Hg3Se2F2 (I213) | r2SCAN+rVV10 | enthalpy of formation: -0.91 eV atom⁻¹
dithallium tritelluride (C2/c) | r2SCAN | enthalpy of formation: -0.23 eV atom⁻¹ [expt.: formation enthalpy = -90.2 kJ/mol (at 298 K, by electromotive force measurements)]
SrZrN$_2$ (strontium zirconium nitride) (R$\bar{3}$m) | r2SCAN | enthalpy of formation: -1.56 eV atom⁻¹
NaNi$_3$O$_5$ (sodium nickel oxide) (Pnma) | r2SCAN | enthalpy of formation: -1.21 eV atom⁻¹
Sc$_2$MgO (scandium magnesium oxide) (R$\bar{3}$m) | r2SCAN | enthalpy of formation: -1.58 eV atom⁻¹
Zr$_2$Zn intermetallic (I4/mmm) | r2SCAN | enthalpy of formation: -0.20 eV atom⁻¹
antimony selenobromide (Pnma) | r2SCAN+rVV10 | enthalpy of formation: -0.49 eV atom⁻¹
thortveitite-type scandium pyrogermanate (C2/m) | r2SCAN | enthalpy of formation: -2.76 eV atom⁻¹